{"formula": "tetragonal K2TlInCl8", "sg": "I-4", "case": "under an applied pressure of 2 GPa", "xc": "DFT (PBEsol)", "calculated band gap [eV]": 2.58}
{"formula": "tetragonal TaTiRu3Co3", "sg": "P4mm", "xc": "DFT (PBEsol)", "bulk modulus [GPa]": 271}
{"formula": "L12 ZrIr3", "xc": "MACE-MPA-0 (machine-learned potential)", "remark": "without LO-TO splitting", "top optical phonon [cm-1]": 192}
{"formula": "TaNbCo4Al6", "sg": "I4/mmm", "case": "+1% biaxial strain in the (100) plane", "xc": "DFT (PBEsol)", "density of states within about 0.4 eV of the Fermi level [states/eV per atom]": 0.530, "energy relative to the unstrained cell [meV/atom]": 2.400, "mean in-plane stress, positive in tension [GPa]": 2.923}
{"formula": "Sc2SeTe", "sg": "R-3m", "xc": "MACE-MPA-0 (machine-learned potential)", "lowest optical phonon at the zone centre (negative if imaginary) [cm⁻¹]": 106.9}
{"formula": "monoclinic Ca6Te2S3Se", "sg": "C2", "case": "using the Sr6Te2S3Se cell parameters", "xc": "PBE0-1/3", "calculated smallest direct gap [eV]": 4.404}
{"formula": "orthorhombic TiSi3O8", "sg": "Pmmm", "xc": "r2SCAN+rVV10", "calculated smallest direct gap [eV]": 1.490}
{"formula": "tetragonal NiPdSi4", "sg": "P4/mmm", "xc": "HSEsol", "density of states within about 0.4 eV of the Fermi level [states/eV per atom]": 0.227}
{"formula": "B2 ZrCo", "sg": "Pm-3m", "measured": "volume 16.29 Å³/atom (diffraction)", "xc": "MACE-MPA-0 (machine-learned potential)", "remark": "not the ground state", "volume [Å³/atom]": 16.3}
{"formula": "tetragonal Ga2SiSe", "sg": "I-42d", "xc": "r2SCAN+D3(BJ)", "mean electron mass [m_e]": 0.19}
{"formula": "monoclinic ordered Zn0.25Cd0.5Hg0.25Se", "sg": "Cm", "xc": "hybrid DFT (HSE06)", "hole mass (harmonic mean over directions) [m_e]": 0.273, "energy of mixing from CdHgSe2 and ZnCdSe2 in the Cm structure [meV/atom]": 6.059}
{"formula": "Cu2Si", "sg": "Fm-3m", "case": "on the lattice of Cu2Ge", "xc": "DFT (PBEsol)", "density of states within about 0.2 eV of the Fermi level [states/eV per atom]": 0.389, "mean Fermi velocity [10⁵ m/s]": 10.30}
{"formula": "orthorhombic ordered Sn0.4Si0.6", "sg": "Imm2", "case": "using the Ge2Si3 cell parameters", "xc": "DFT (r2SCAN)", "mean distance to the nearest neighbour [Å]": 2.359, "mean distance from the Sn site to its 4 nearest neighbours [Å]": 2.471}
{"formula": "tetragonal ZnSnP2", "sg": "P-4m2", "case": "biaxial ε∥ = +1%, (001) plane", "measured": "unstrained ZnSnP2 (I-42d): band gap 1.66 eV", "xc": "DFT (r2SCAN)", "calculated smallest direct gap [eV]": 0.881}
{"formula": "AgCu2SbTe4", "sg": "I-42m", "xc": "DFT (PBEsol)", "lowest optical phonon at the zone centre (negative if imaginary) [cm⁻¹]": 38.91}
{"formula": "Ni2SnSb", "sg": "P-6m2", "xc": "PET-OMat-S (machine-learned potential)", "remark": "without LO-TO splitting", "top optical phonon [cm-1]": 269}
{"formula": "monoclinic MgV2O6", "sg": "C2/m", "case": "under an applied pressure of 8 GPa", "measured": "MgV2O6 (monoclinic brannerite-type, C2/m) at ambient pressure: highest zone-centre phonon 922 cm⁻¹ (powder, 300 K, Raman)", "xc": "DFT (r2SCAN)", "remark": "without LO-TO splitting", "top optical phonon [cm-1]": 960}
{"formula": "hexagonal Mn3Ge", "sg": "P63/mmc", "measured": "Mn3Ge (D0_22, I4/mmm): saturation moment per atom 0.23 μB (298 K, composition Mn3.4Ge)", "xc": "OFR2", "net moment [μB/atom]": 2.38}
{"formula": "Heusler Zr2TiAl", "xc": "hybrid DFT (HSE06)", "remark": "doubtful", "lowest optical phonon at the zone centre (negative if imaginary) [cm⁻¹]": 174.5}
{"formula": "tetragonal MgGa2Al2", "sg": "I4/mmm", "xc": "MACE-MPA-0 (machine-learned potential)", "shear modulus (Hill average) [GPa]": 11.93, "Young's modulus (Hill average) [GPa]": 33.60, "elastic constant C11 [GPa]": 79.43, "elastic constant C12 [GPa]": 48.96, "elastic constant C13 [GPa]": 46.60, "elastic constant C33 [GPa]": 117.4}
{"formula": "tetragonal TiNbO4", "sg": "I-4m2", "case": "+2% uniaxial deformation along [001], cell otherwise fixed", "xc": "DFT (PBEsol)", "density of states within about 0.2 eV of the Fermi level [states/eV per atom]": 0.632, "spin polarisation near the Fermi level [%]": 64.07, "largest spin moment on one atom [μB]": 0.369, "energy relative to the unstrained cell [meV/atom]": 2.209, "uniaxial stress, positive in tension [GPa]": 2.984}
{"formula": "tetragonal ScCuOSe", "sg": "P4/nmm", "xc": "DFT (r2SCAN)", "lowest optical phonon at the zone centre (negative if imaginary) [cm⁻¹]": 60.30, "mean lattice thermal conductivity at 300 K [W/(m K)]": 2.793, "lattice thermal conductivity across the c axis at 300 K [W/(m K)]": 3.765, "lattice thermal conductivity along the c axis at 300 K [W/(m K)]": 0.849, "mean lattice thermal conductivity at 300 K with a single isotope of each element [W/(m K)]": 2.801}
{"formula": "ScPt2Zn", "sg": "I4/mmm", "case": "-1.5% uniaxial strain along [100]", "xc": "HISS", "volume [Å³/atom]": 15.5}
{"formula": "Cd5BeS4Se2", "sg": "Pmm2", "xc": "BEEF-vdW", "mean electron mass [m_e]": 0.13}
{"formula": "hexagonal Mo2Al2C", "sg": "P6_3/mmc", "xc": "DFT (r2SCAN)", "volume [Å³/atom]": 14.5}
{"formula": "MgNiCuZn", "sg": "F-43m", "xc": "DFT (PBEsol)", "density of states within about 0.2 eV of the Fermi level [states/eV per atom]": 0.411, "mean Fermi velocity [10⁵ m/s]": 7.936, "shear modulus (Hill average) [GPa]": 36.13, "Young's modulus (Hill average) [GPa]": 98.22, "elastic constant C11 [GPa]": 126.7, "elastic constant C12 [GPa]": 111.0}
{"formula": "MAX-phase Ta2GaC", "case": "(0001) plane strained biaxially by +2.4%, remaining dimensions unchanged", "xc": "DFT (r2SCAN)", "remark": "without LO-TO splitting", "top optical phonon [cm-1]": 631}
{"formula": "tetragonal ZnPbP2", "sg": "I-42d", "case": "biaxial ε∥ = +2%, (001) plane", "xc": "r2SCAN+rVV10", "energy relative to the unstrained cell [meV/atom]": 5.564, "mean in-plane stress, positive in tension [GPa]": 1.825}
{"formula": "TaWIr6", "sg": "P-6m2", "xc": "DFT (r2SCAN)", "phonon-limited resistivity at 300 K [μΩ cm]": 14.6}
{"formula": "rutile-type ZrO2", "sg": "P4_2/mnm", "case": "biaxial ε∥ = +1%, (001) plane", "xc": "DFT (r2SCAN)", "strain normal to the (001) plane [%]": -0.620}
{"formula": "R-Nb2O5", "sg": "C2/m", "case": "+2% uniaxial deformation along [010], cell otherwise fixed", "measured": "unstrained Nb2O5 (N, C2/m): highest zone-centre phonon 995 cm⁻¹ (298 K)", "xc": "DFT (PBEsol)", "remark": "without LO-TO splitting", "top optical phonon [cm-1]": 786}
{"formula": "tetragonal CaMo2O4", "sg": "I4_1/amd", "case": "ε_[100] = +1.2%, uniaxial", "xc": "SOGGA11", "net moment [μB/atom]": 0.00}